DFT results

Task: estimate the HSE06@PBE result for SrZrO₃ (I4/mcm) (with the lattice vectors of BaZrO₃).
Answer: calculated lowest direct bandgap 5.304 eV

Task: estimate the PW91 result for a freestanding sheet of MoS₂ (uniaxial strain of +0.75% parallel to the shortest primitive vector).
Answer: calculated lowest direct bandgap 1.632 eV

Q: What does LDA give for wurtzite SiGe (P63mc)?
A: The calculated lowest direct bandgap is 0.412 eV.

Task: estimate the r²SCAN result for BaSrHfSnO6 (Pmmm) (+0.8% uniaxial strain along [010]).
Answer: calculated lowest direct bandgap 4.297 eV

In experiments on unstrained InGaO3 (β-Ga2O3 type, C2/m), the band gap is 3.3 eV (approximate).
Q: What does HSE06@PBE give for monoclinic InGaO3 (C2/m) (+3% biaxial strain in the (001) plane)?
A: The calculated lowest direct bandgap is 2.923 eV.

As measured, SiO2 (P42/mnm) has an optical gap of 8.75 eV (single crystal, 290 K, optical absorption threshold).
Q: What does TPSS give for stishovite (SiO₂)?
A: The calculated lowest direct bandgap is 5.608 eV.

Q: What does HSE06 give for ZnCdHfGeO₆ (R3) (ε_biax = +0.75% in the (0001) plane)?
A: The calculated lowest direct bandgap is 3.955 eV.

Task: estimate the HSE06@PBE result for SnSi3C4 (P3m1) (+1.5% biaxial strain in the (0001) plane).
Answer: calculated lowest direct bandgap 3.650 eV

Task: estimate the r²SCAN result for CdGeNAs (P3m1) (at 2 GPa).
Answer: calculated lowest direct bandgap 0.262 eV

Q: What does HSE06 give for GeSc₂Te₄ (R3̄m)?
A: The calculated lowest direct bandgap is 1.543 eV.

Task: estimate the r²SCANh result for Ruddlesden-Popper Sr2ZrO4 (I4/mmm).
Answer: calculated lowest direct bandgap 4.744 eV

Q: What does HSE06@PBE give for Cs₄SeS₄ (P4̄3m) (ε_biax = +4.5% in the (111) plane)?
A: The calculated lowest direct bandgap is 2.006 eV.

Task: estimate the vdW-DF-C09 result for 3R-MoSSe.
Answer: calculated lowest direct bandgap 1.654 eV

In experiments on Li2CdGeSe4 (Pna21), the band gap is 2.5 eV (powder, diffuse reflectance).
Q: What does PBE give for Li₂CdGeSe₄ (I4̄2m)?
A: The calculated lowest direct bandgap is 1.323 eV.

Q: What does HSE06@PBE give for InGa₂PAs₂ (Imm2)?
A: The calculated lowest direct bandgap is 1.230 eV.

Q: What does PBEsol+D3(BJ) give for CdZn₂S₂Se (P3m1)?
A: The calculated lowest direct bandgap is 1.326 eV.

Task: estimate the PBE0 result for LiOH (Cmcm).
Answer: calculated lowest direct bandgap 6.473 eV

Q: What does HSE06@PBE give for a freestanding sheet of BiInSb₄Te₉ (biaxial strain ε∥ = +1.6%)?
A: The calculated lowest direct bandgap is 1.094 eV.

Q: What does r²SCAN give for HfZr₂TiO₈ (I4̄2m) (ε_biax = -1% in the (110) plane)?
A: The calculated lowest direct bandgap is 4.023 eV.

Task: estimate the PBE result for MgCdSn₂O₆ (R3).
Answer: calculated lowest direct bandgap 1.699 eV

Task: estimate the PBE result for wurtzite SnC (ε_biax = +1.5% in the (0001) plane).
Answer: calculated lowest direct bandgap 0.708 eV

Q: What does HSE06@PBE give for CdHgS2 (Cm)?
A: The calculated lowest direct bandgap is 1.178 eV.

In experiments on AlSb (zincblende, F-43m), the smallest direct gap is 2.22 eV (298 K, electroreflectance).
Task: estimate the PBE0 result for wurtzite AlSb (P63mc).
Answer: calculated lowest direct bandgap 2.333 eV

Task: estimate the r²SCAN result for Cs2PtC2 (P-3m1).
Answer: calculated lowest direct bandgap 1.433 eV